Cd4SSe3 (C2/m), neutral H interstitial, 32-atom cell by r2SCAN meta-GGA => density of electronic states g(E) within roughly 0.4 eV on either side of the Fermi level 0.070 states/eV per atom
ordered Cd<sub>0.4</sub>Hg<sub>0.2</sub>Zn<sub>0.4</sub>Se (R3m) by HSE06 hybrid DFT => computed min. direct gap 1.058 eV
V8Rh (I4/mmm), Hf substituting for V (next to 8 V), 1 in 24 by DFT (PBEsol) => density of electronic states g(E) within roughly 0.4 eV on either side of the Fermi level 1.108 states/eV per atom
MgHg2Zn2Te5 (R3m), Sb substituting for Hg (site 1 of 2), 1 in 8 by HSE06 hybrid DFT (remark: doubtful: it includes the strain energy of another functional's geometry) => substitutional energy 2.21 eV
MnN<sub>3</sub>SrZr(010) slab (P2<sub>1</sub>/m), 9.9 Å thick film by HISS => computed E<sub>g</sub> 1.25 eV
RuPt4Pd (P4/mmm), (110) surface, 7.7 Å film by r2SCAN meta-GGA => workfunction 5.46 eV
Nb3CN2 (P-6m2), P substituting for N (site 2 of 3), 1 in 16 by HSE06 hybrid DFT (remark: doubtful: it includes the strain energy of another functional's geometry) => substitutional energy 2.67 eV
Al<sub>2</sub>FeLiO<sub>6</sub>(010) slab (C2/m), 4.2 Å thick film by HISS (remark: not the ground state) => computed E<sub>g</sub> 2.52 eV
rocksalt SSr by r2SCAN meta-GGA => one-third of the trace of the high-frequency dielectric tensor 4.270, mean long-wavelength refractive index 2.067, optical anisotropy Δn (n<sub>e</sub> − n<sub>o</sub>) 0.000; vs experiment: electronic permittivity = 4.36 (rock-salt), refractive index = 2.107 (at 589 nm, tabulated sodium D-line value)
CuIr<sub>2</sub>Ti (P4/mmm), neutral titanium-site vacancy, 32-atom simulation cell, with respect to the elemental phases by TM (remark: doubtful: it includes the strain energy of another functional's geometry) => defect formation energy 4.98 eV
KHS (R3m) by HSE06 hybrid DFT => computed largest energy gap near the Fermi level 4.505 eV, computed energy of the lowest unoccupied state relative to the highest occupied state 4.505 eV
ordered WS<sub>0.5</sub>SeTe<sub>0.5</sub> (P3m1), neutral tungsten-site vacancy (next to 3 Se and 3 Te), 24-atom simulation cell, with respect to the elemental phases by mBEEF (remark: doubtful: it includes the strain energy of another functional's geometry) => defect formation energy 3.26 eV